Computed values

stannic selenide (SnSe2), two-dimensional (2D) nanosheet by DFT-PBE → vacuum work function 5.86 eV
MnCoTe2 (Pmma), (001) plane strained biaxially by -1% by DFT-PBEsol → cell volume per atom 17.5 Å³/atom
NaSb (P21/c), (100) plane strained biaxially by -1.6% by DFT-r2SCAN → calculated lowest direct bandgap 0.866 eV; vs lab value: unstrained NaSb (monoclinic, P21/c): band gap = 0.8 eV (approximate)
Li5Fe2Mn5O12 (C2) by DFT-r2SCAN → largest on-site spin moment 4.230 μB
Fe5Si3 (P63/mcm) by DFT-PBE → total magnetic moment per atom 0.98 μB per atom; vs lab value: saturation moment per atom = 0.606 μB (D8_8 (Mn5Si3 type), 0 K)
LuVMn6O12 (C2/m) by PBE+U → total magnetic moment per atom 1.30 μB per atom
Hf2TiNiSi4 (Pm) by DFT-PBEsol → cell volume per atom 15.4 Å³/atom
CdI2-type hafnium(IV) sulfide, uniaxial strain ε = +2% along [11-20] by PBE+D3(BJ) → cell volume per atom 21.8 Å³/atom
scheelite-type potassium tetraoxotechnetate(VII) by DFT-PBE (remark: without LO-TO splitting) → highest Γ-point phonon frequency 915 1/cm
Si5GeN8 (Pm), -1.5% biaxial strain in the (001) plane by SevenNet-l3i5+D3(BJ) (machine-learned potential) → energy relative to the unstrained structure 6.278 meV/atom, direction-averaged in-plane stress σip (positive for tension) -6.313 GPa
MoAg (P-6m2) by MACE-MPA-0 (machine-learned potential) (remark: without LO-TO splitting) → highest Γ-point phonon frequency 155 1/cm
TaWS4, two-dimensional (2D) nanosheet by DFT-r2SCAN (remark: without LO-TO splitting) → highest Γ-point phonon frequency 404 1/cm
Sc2GaAlO6 (Cm), (100) plane strained biaxially by +2.4% by DFT-PBEsol → cell length a 11.85 Å, unit-cell edge length b 3.236 Å, c 5.911 Å, density 4.172 g/cm3, mean nearest-neighbour distance 1.900 Å, shortest O–neighbor distance in the first coordination shell 1.774 Å
InScZnO4 (R3m), (0001) plane strained biaxially by +1% by SevenNet-l3i5 (machine-learned potential) → energy relative to the unstrained structure 2.253 meV/atom, direction-averaged in-plane stress σip (positive for tension) 2.708 GPa
Li2VNbO6 (R-3) by DFT-PBE → formation energy per atom -2.39 eV/atom
Y2CdSe4 (P3m1), external pressure of 0.5 GPa by DFT-PBEsol → cell length a 4.649 Å, c 12.09 Å, density 4.447 g/cm3, mean nearest-neighbour distance 2.629 Å, shortest Se–neighbor distance in the first coordination shell 2.481 Å, first-shell Se bond distance (max.) 2.886 Å
InGaAl2O6 (R3) by rSCAN (remark: doubtful) → orientationally averaged effective hole mass (harmonic average) 1.826 m_e
Eu3CoTa2O9 (P-3m1) by PBE+U → formation energy per atom -3.16 eV/atom
Sr3ZrRuO7 (I4mm) by DFT-r2SCAN → formation energy per atom -2.82 eV/atom
HfSi5C3Ge3 (P3m1) by DFT-PBEsol → density of states within about 0.4 eV of the Fermi energy 0.288 states/eV per atom
SnSi2 (I-4m2) by MACE-MPA-0 (machine-learned potential) (remark: without LO-TO splitting) → highest Γ-point phonon frequency 371 1/cm
TaSi (P63/mmc), external pressure of 1.5 GPa by DFT-PBE → density of states within about 0.2 eV of the Fermi energy 0.827 states/eV per atom
ordered Ge0.4Si0.6 (C2/m) by DFT-r2SCAN → density 3.617 g/cm3, mean nearest-neighbour distance 2.371 Å, cell length a 20.29 Å, unit-cell edge length b 3.909 Å, c 5.522 Å, cell angle beta (conventional cell) 105.8 °
HfGeSi (Fdd2) by optB88-vdW (remark: without LO-TO splitting) → highest Γ-point phonon frequency 317 1/cm
Mg6CdZnO8 (C2/m), +1.5% uniaxial strain along [100] by MACE-MPA-0 (machine-learned potential) → cell volume per atom 10.3 Å³/atom
Sn2Ge2SSe3 (Pm), (001) plane strained biaxially by +0.8% by rev-vdW-DF2 → cell volume per atom 25.1 Å³/atom
Li4CuAsF3 (P6/mmm), external pressure of 4.5 GPa by DFT-PBEsol → ΔV/V -8.980 %
Hf3N2O3 (Cmcm), uniaxial strain ∥ [001]: +2.25%, transverse dimensions constant by DFT-PBE → calculated band gap Eg 3.22 eV
VAlO3 (R32), (0001) plane strained biaxially by +1.5% by AM05 → total magnetic moment per atom 0.40 μB per atom
NaVS2 (C2/m), (001) plane strained biaxially by +3% by DFT-PBEsol → cell volume per atom 17.6 Å³/atom; vs lab value: unstrained NaVS2 (R3m): volume = 16.98 Å³/atom (diffraction)
YGaAlN3 (Cm) by PET-MAD-S 1.6+D3(BJ) (machine-learned potential) → formation energy per atom -1.40 eV/atom
Co3Au3Sn2 (R3m) by PET-OMat-S (machine-learned potential) → elastic constant C11 118.2 GPa, elastic constant C12 104.9 GPa, elastic constant C13 81.49 GPa, elastic constant C33 104.7 GPa, elastic constant C44 19.88 GPa